First-principles data

Q: What does TASK give for Al2Be8CoIr (space group P-4m2)?
A: The computed smallest direct gap is 0.754 eV.

Task: estimate the LDA result for ZrIr (space group Pmma) (remark: doubtful: it includes the strain energy of another functional's geometry).
Answer: formation energy -0.81 eV per atom

Q: What does GGA-PBEsol give for GaLuO3 (space group R3m) (on the lattice of GaInO3)?
A: The hole mass (harmonic mean over directions) is 1.859 m_e.

Task: estimate the SCAN result for Pb5BeS3Se3 (space group P3m1) (on the lattice of Hg5BeS3Se3).
Answer: computed smallest direct gap 0.677 eV

Q: What does MS2 give for Nb2Se6Sn (space group C2/m)?
A: The density of states within about 0.2 eV of the Fermi level is 0.473 states/eV per atom.

Task: estimate the GGA-PBEsol result for Mn3Ga (space group Pm-3m).
Answer: volume 11.5 Å³ per atom

Task: estimate the MACE-MPA-0 (machine-learned potential) result for NiRh3Co4 (space group P4mm) (-1.5% uniaxial strain along [110]).
Answer: volume 12.3 Å³ per atom

Task: estimate the SevenNet-l3i5 (machine-learned potential) result for BCsF2H2 (space group P1).
Answer: bulk modulus 11 GPa

Q: What does GGA-PBEsol give for FeNi5Pd2 (space group I4/mmm) (at 1.5 GPa)?
A: The net magnetic moment is 0.79 μB per atom.

Q: What does rMS-RPBEl give for CuGeZn2 (space group P63/mmc) (on the lattice of IrZn2Ge)?
A: The density of states within about 0.2 eV of the Fermi level is 0.313 states/eV per atom.

Q: What does GGA-PBEsol give for ZrNiAl-type AlGdPd?
A: The lattice constant a is 7.134 Å, the lattice constant c is 4.016 Å, the density is 8.180 g/cm³ and the mean distance to the nearest neighbour is 2.765 Å.
In the lab, it shows a = 7.2, c = 4.027 Å (295 K, XRD).

Task: estimate the MGGAC result for AgF6Rb (space group R-3m) (remark: doubtful).
Answer: hole mass (harmonic mean over directions) 4.707 m_e

Task: estimate the evGW0@r²SCAN result for Ag6AsO8P (space group R3) (-3% biaxial strain in the (10-10) plane) (remark: doubtful: the cells may differ in a second way, such as a distortion that only some of them made, so their differences needn't come from the stated change).
Answer: computed smallest direct gap 1.802 eV

Q: What does GGA-PBEsol give for Ti3B2O (space group Immm)?
A: The volume is 10.5 Å³ per atom.

Q: What does LDA give for Al5Co2Cu2Rh (space group C2/m) (remark: doubtful: it includes the strain energy of another functional's geometry)?
A: The formation energy is -0.46 eV per atom.

Q: What does r²SCAN+rVV10 give for Ge3Sc2Se3Te3 (space group R3m)?
A: The lattice constant a is 3.935 Å, the lattice constant c is 65.74 Å, the density is 5.240 g/cm³, the mean distance to the nearest neighbour is 2.713 Å, the shortest distance from Te to its first shell of neighbours is 2.724 Å and the longest distance from Te to its first shell of neighbours is 2.744 Å.

Task: estimate the SOGGA11 result for CoFe5Si2 (space group P-4m2).
Answer: density of states within about 0.2 eV of the Fermi level 0.654 states/eV per atom, spin polarisation near the Fermi level 9.67 % and largest spin moment on one atom 2.578 μB

Q: What does GGA-PBEsol give for Al2Cu2HgS5 (space group Cm)?
A: The formation energy is -0.69 eV per atom.

Task: estimate the revPBE0 result for Ge-III (-1.5% biaxial strain in the (100) plane).
Answer: onset of strong absorption (10 per μm) 2.139 eV, reflectance at 589 nm 49.54 %, refractive index at 589 nm 5.724, extinction coefficient at 589 nm 0.397, refractive index at 193 nm 1.110 and extinction coefficient at 193 nm 3.135
As measured, unstrained Ge (amorphous) has a refractive index of 4 (long-wavelength limit).

Task: estimate the r²SCAN result for ordered In0.8Al0.2Sb0.4As0.6 (space group R3m).
Answer: computed band gap 0.00 eV

Task: estimate the r²SCAN+D3(BJ) result for C24H20ClNO2Te2 (space group P-1).
Answer: shear modulus (Hill average) 2.48 GPa, Young's modulus (Hill average) 6.77 GPa and Poisson's ratio (Hill average) 0.363

Task: estimate the HSE06 result for CdMnSi (space group P4/nmm) (remark: not the ground state).
Answer: net magnetic moment 1.34 μB per atom

Task: estimate the vdW-DF result for ordered AlTe0.5Se0.5 (space group P3m1).
Answer: volume 31.3 Å³ per atom

Q: What does HSE12s give for Co2B (space group I4/mcm) (at 5 GPa) (remark: doubtful: the cell isn't fully relaxed)?
A: The volume is 9.1 Å³ per atom.
As measured, Co2B (I4/mcm) at ambient pressure has a volume of 8.85 Å³/atom (diffraction).